copper platinum ruthenium oxide Cu$_{2}$PtRuO$_{5}$ in P$\bar{1}$, No. 2 / r²SCAN+U / density 8.21 g/cm^3 / formation energy with respect to competing phases 44 meV/atom
zinc tantalum oxide Zn$_{3}$Ta$_{2}$O$_{8}$ in C2/c, No. 15 / HSE06 / theoretical minimum direct band gap 5.46 eV [expt.: band gap = 4.5 eV (powder, UV-Vis diffuse reflectance)]
GeIr2O7 in P21/c / r²SCAN+rVV10 / maximum atomic magnetic moment μ$_{max}$ 0.28 μB / net magnetization 0.00 T / Fermi-level spin polarization magnitude 0.00 % / E(lowest non-FM order) − E(FM) -11 meV per magnetic atom
silver aluminum phosphide Ag$_{3}$AlP$_{2}$ in Pm, No. 6 / r²SCAN+rVV10 / average volume per atom 18.5 A^3/atom
ruthenium carbide Ru$_{7}$C in P$\bar{3}$m1, No. 164 / r²SCAN / formation energy 0.06 eV/atom
Zr-Ta-W compound Zr$_{2}$Ta$_{3}$W in R$\bar{3}$m, No. 166 / r²SCAN / shear elastic modulus 45 GPa / E-modulus 124 GPa
LiCuAsO$_{4}$ in P4$_{2}$/m, No. 84 / r²SCAN+U / average volume per atom 12.5 A^3/atom
manganese fluoride MnF$_{6}$ in P$\bar{1}$, No. 2 / spin-polarised G0W0 from HSE06 / E(lowest unoccupied d) − E$_{CBM}$ (G₀W₀/HSE06) 0.00 eV
Sb$_{2}$As in P$\bar{3}$m1, No. 164 / r²SCAN / formation energy 0.01 eV/atom
2H-NbTe$_{2}$ / r²SCAN+rVV10 / density 7.02 g/cm^3 / atomization energy per atom 4.47 eV/atom / Fermi-level density of states 0.471 per eV per atom [expt.: NbTe2 (C2/m): density = 7.6 g/cm³]
vanadium zinc silicide V$_{2}$ZnSi$_{3}$ in P1, No. 1 / r²SCAN / formation energy -0.36 eV/atom
magnesium beryllium arsenide Mg$_{5}$Be$_{7}$As$_{8}$ in P2$_{1}$/m, No. 11 / HSE06 / theoretical E$_{gap}$ 1.17 eV
manganese aluminum arsenide Mn$_{3}$AlAs$_{3}$ in C222$_{1}$, No. 20 / r²SCAN+rVV10 / average volume per atom 21.1 A^3/atom
CsCeSiSe$_{4}$ in P2$_{1}$2$_{1}$2$_{1}$, No. 19 / r²SCAN+rVV10 / density 4.73 g/cm^3 / formation energy with respect to competing phases -56 meV/atom / atomization energy per atom 4.45 eV/atom [expt.: CsCeSiSe4 (phase not stated): density = 4.727 g/cm³ (single crystal, orthorhombic, calculated from X-ray cell)]
Fe-Ga-Al compound Fe$_{3}$GaAl$_{2}$ in C2/m, No. 12, double counting: fixed, bands: r2scan, kelvin: 600 / r²SCAN+DMFT at 600 K with a fixed double counting / magnetic-ion PDOS normalized to the total DOS at the poorer DMFT gap edge (0 when the gap is absent or determined by a wide band) 0.00 %
calcium tin oxide Ca$_{9}$Sn$_{3}$O in P$\bar{3}$m1, No. 164 / r²SCAN / average volume per atom 27.9 A^3/atom